Computed values

Compound, Space group, Case, Method, Remark, Result, expt.
VSe (11-20), #194, 5.5 Å thick, PBE, not the ground state, work function 4.54 eV, -
Mn3ZnF8, P2/m, -, PBE+U, -, calculated band gap 2.60 eV, -
PbSi3C4, #156, "Bi_{Si} (site 3 of 3), 1/12 substitution", mBJ, -, calculated widest gap near the Fermi level 0.301 eV; calculated gap between filled and empty levels 0.000 eV, -
wurtzite AlN (10-10), #186, 10.8 Å thick, HSEsol, -, electron affinity 2.75 eV, "AlN (wurtzite, P63mc): electron affinity 1.9 eV (298 K)"
chalcopyrite CuInSe2, I-42d, "(110) surface, 8.2 Å film", PBE, -, ionization potential 5.01 eV, "CuInSe2 (I-42d): ionisation energy 5.65 eV (single crystal, (011) face, photoelectron spectroscopy)"
Pb2SnTiO6, #160, "Sb_{Pb} (site 2 of 2), 1/6 substitution", PBEsol, doubtful, net spin moment of the cell 0.312 μB; largest spin moment on one atom 0.173 μB, -
Sc5GaN6, #12, -, PBE, without LO-TO splitting, top optical phonon 635 cm⁻¹, -
HfS2, #186, -, LDA, -, energy of formation -1.71 eV per atom, -
Ga8Se5S3, #156, "Se_{S}^{0} (site 1 of 3), relative to the pure elements, supercell of 48 atoms", r²SCAN+D4, -, defect formation energy 0.23 eV, -
β-GaS, #194, "nanosheet, layer count 2", HSE06@PBE, -, electron affinity 3.63 eV, -
body-centered cubic Mo, -, "Nb_{Mo}, 1/32 substitution", LDA, -, density of states within about 0.4 eV of the Fermi level 0.603 states/eV per atom, -
rocksalt TiN (001), -, 8.4 Å thick, LDA, -, work function 3.12 eV, TiN (Fm-3m): work function 4.7 eV